compound; symmetry; system; measured; method; remark; result
Cd3ZrSe2Cl6; P2; -; -; r²SCAN; -; mean electron effective mass 0.41 m_e
ordered Na₀.₅Li₀.₅VO₃; R3, No. 146; -; -; r²SCAN; -; net magnetic moment 0.00 μB/atom
Hf₂N₂Se; P6₃/mmc, No. 194; -; -; HSE06; -; computed least direct gap 2.83 eV
LiSc₂SbO₆; R3, No. 146; -; -; G0W0@r2SCAN (with r2SCAN's spin-orbit coupling added); -; "computed least direct gap by G0W0 with spin-orbit coupling 6.63 eV; computed excess of the least direct gap over the band gap by G0W0 with spin-orbit coupling 0.12 eV"
CaPb3I8; R-3m; -; -; HSE06; -; computed band gap 3.03 eV
K₂TiO₃; Cmcm, No. 63; -; -; HSE06; -; computed band gap 5.18 eV
YPt₅P; P4/mmm, No. 123; -; -; r²SCAN; -; "density 15.82 g/cm³; states at Fermi level 0.22 per eV per atom"
MgHf₃N₄; Pm3̄m, No. 221; -; -; r2SCAN, from the optical spectrum; -; plasma energy of the free electrons 6.70 eV
SrP₃; C2/m, No. 12; -; -; HSE06; -; computed band gap 0.26 eV
KNaCdO2; C2/c; -; -; DD-r2SCANH with spin-orbit coupling; -; computed band gap 3.84 eV
HgInAlS₄; I4̄, No. 82; -; -; r2SCAN, averaged at 300 K; -; mean hole mass 1.77 mₑ
Ti₂PTe₂; R3̄m, No. 166; -; resistivity = 114 μΩ cm (rhombohedral tetradymite type, single crystal, in the basal plane, 300 K, four-point ac resistivity); PBEsol; -; phonon-limited resistivity at 300 K 43.6 μΩ cm
CaSiH; R3̄m, No. 166; -; -; r²SCAN; -; computed band gap 0.00 eV
SrMgBe2H8; P-3; -; -; r2SCAN+rVV10; -; formation energy -0.36 eV/atom
Ba₂Zn₃Se; R3̄m, No. 166; wavelength: 633, thickness: 10; -; PBE; -; "least plasma energy over polarisations 0.47 eV; reflectance at 633 nm 51 %; plasmonic quality −ε1/ε2 at 633 nm 0.08; lightness L* 73; redness a* 0.00; yellowness b* 21"
SbCN₃; R3̄c, No. 167; -; -; HSE06; -; "computed least direct gap 2.54 eV; density 6.13 g/cm³; energy above competing phases 426 meV/atom"
Cs₂MoO₂F₄; Cm, No. 8; -; -; r²SCAN; -; net magnetic moment 0.00 μB/atom
BeI₂Cl₄; P4̄, No. 81; -; -; rev-vdW-DF2; -; computed band gap 1.99 eV
CsMg₂BiH₂; P3̄m1, No. 164; -; -; G0W0 with spin-orbit coupling; -; computed band gap 1.96 eV
PdH; P42/mmc; -; PdH (Fm-3m): volume = 8.12 Å³/atom (diffraction); r²SCAN; -; volume 9.4 Å³/atom
Sc₃RuC₄; Immm, No. 71; -; -; LDA; -; "density 5.38 g/cm³; states at Fermi level 0.35 per eV per atom"
ThTe2BrCl; P-1; -; -; an independent-particle absorption spectrum (r2SCAN+D4, shifted to HSE06's gap); by direct transitions alone, 1.07 eV above the indirect gap; photon energy at which absorption reaches 1 per μm 1.84 eV
Pb2SnF6; Aem2; -; -; r²SCAN; -; static dielectric constant 28.8
K₂AuP; Cmcm, No. 63; -; -; r2SCAN+rVV10; -; net magnetic moment 0.00 μB/atom